| Crystal | Symmetry | System | Theory | Remark | Result | experimental value |
|---|---|---|---|---|---|---|
| HfZr3P4 | #164 | - | PET-OMat-S (machine-learned potential) | - | formation energy -1.39 eV/atom | - |
| Be2Hg6S5Se3 | P3m1 | - | vdW-DF2 | - | calculated band gap 0.00 eV | - |
| YFeIrSi2 | #119 | (001)-plane biaxial strain: -2% | r2SCAN | - | lattice constant a 3.939 Å; lattice constant c 9.842 Å; density 8.551 g/cm³; mean distance to the nearest neighbour 2.460 Å; shortest distance from Y to its first shell of neighbours 3.053 Å; longest distance from Y to its first shell of neighbours 3.152 Å | - |
| Sr2PdPt5Al4 | Cmmm | - | HSEsol | - | volume 17.8 Å³/atom | - |
| Sc2OsNi | #123 | - | HSEsol | - | elastic constant C33 258.8 GPa; elastic constant C44 59.31 GPa; Poisson's ratio (Hill average) 0.280; longitudinal speed of sound in a polycrystal 5.263 km/s; transverse speed of sound in a polycrystal 2.908 km/s; elastic Debye temperature 385.5 K | - |
| XeC2O4F2 | #12 | pressure: 6 GPa | SCAN+rVV10 | - | mean electron effective mass 1.76 m_e | - |
| ScVNO | #123 | - | r2SCAN | - | largest spin moment on one atom 2.326 μB | - |
| BaCr2O5 | #59 | - | HSE06 | - | net magnetic moment 0.00 μB/atom | - |
| CaTiF6 | #225 | (001)-plane biaxial strain: +1% | r2SCAN | - | calculated band gap 5.29 eV | - |
| Cu2VAlO4 | #164 | - | r2SCAN | - | volume 10.4 Å³/atom | - |
| AgCuZnSiSe4 | #82 | - | PET-OMAD-S (machine-learned potential) | - | shear modulus (Hill average) 22.91 GPa; Young's modulus (Hill average) 61.63 GPa; elastic constant C11 84.33 GPa; elastic constant C12 55.47 GPa; elastic constant C13 56.99 GPa; elastic constant C33 88.33 GPa | - |
| TiNb11 | #65 | - | PBEsol | without LO-TO splitting | highest zone-center phonon frequency 223 cm-1 | - |
| Li4WO5 | I4 | - | HSE06 | doubtful: two programs disagree under PBEsol | calculated band gap 4.96 eV | Li4WO5 (P-1): band gap = 4.12 eV (powder, UV-Vis diffuse reflectance) |
| W2IrRh3Al2 | #65 | - | PBEsol | - | volume 13.8 Å³/atom | - |
| Ti3NbW2Ag2 | Pmm2 | at 3 GPa | HSE12 | - | calculated band gap 0.00 eV | - |
| Ti4Te5S3 | #8 | keeping the Hf4Te5S3 lattice | rev-vdW-DF2 | doubtful: the average over energy may be far from the value at the Fermi level itself, and can even change the other way | density of states within about 0.4 eV of the Fermi level 0.506 states/eV per atom | - |
| Pt5Ni3 | #166 | - | SevenNet-0 (machine-learned potential) | - | shear modulus (Hill average) 68.71 GPa; Young's modulus (Hill average) 188.7 GPa; elastic constant C11 370.0 GPa; elastic constant C12 205.4 GPa; elastic constant C13 181.0 GPa; elastic constant C33 361.5 GPa | - |
| Ba2SeH2 | I4/mmm | - | WC | - | mean electron effective mass 0.43 m_e | - |
| Sr3Ca3Zn2 | #10 | - | r2SCAN | - | formation energy -0.09 eV/atom | - |
| Cu2SiSe3 | #9 | - | HSE06 | doubtful: it includes the strain energy of another functional's geometry | energy relative to the Imm2 order -12.24 meV/atom | - |
| ZrFeCo4 | #216 | - | EAM (force field) | - | bulk modulus 194 GPa | - |
| Fr3RbBrCl3 | #38 | keeping the Fr3KBrCl3 lattice | HSE06 | - | calculated smallest direct gap 5.369 eV; median energy of the optical transitions 11.69 eV | - |
| hexagonal WO3 | P6/mmm | +2% biaxial strain in the (11-20) plane, other dimensions held | HSE06 | - | calculated band gap 1.60 eV | WO3 (hexagonal, P6/mmm): band gap = 2.74 eV (nanostructure, UV-vis diffuse reflectance) |
| Sn2CdTe3 | #15 | - | PBEsol | - | density of states within about 0.4 eV of the Fermi level 0.214 states/eV per atom | - |